zinc blende CdS, ε_biax = -1.5% in the (111) plane
functional: DFT-PBE
hole eff. mass (directional harmonic avg.): 0.298 m0
total energy per atom referenced to zero strain: 3.788 meV per atom
mean in-plane stress σ∥ (positive = tensile): -1.460 GPa
experimental value: unstrained CdS (P63mc): hole mass = 0.8 m_e (300 K)

cubic CuLi₂Sb in F4̄3m, [111] axis strained uniaxially by +1%
functional: PET-OMat-S (machine-learned potential)
total energy per atom referenced to zero strain: 0.573 meV per atom
σ_uniaxial (tensile > 0): 1.128 GPa

InP, ε_biax = +1.5% in the (001) plane
functional: DFT-PBEsol
remark: without LO-TO splitting
highest optical phonon frequency at Γ: 291 cm^-1
experimental value: unstrained InP (zinc blende, F-43m): highest zone-centre phonon = 305 cm⁻¹ (single crystal, 300 K, Raman scattering)

cubic Au₂Na in Fd3̄m
functional: PET-OMAD-S (machine-learned potential)
aggregate compressional wave velocity VP: 3.237 km/s
transverse acoustic velocity vT in polycrystalline form: 1.593 km/s
elastic-constant Debye temperature TD: 197.0 K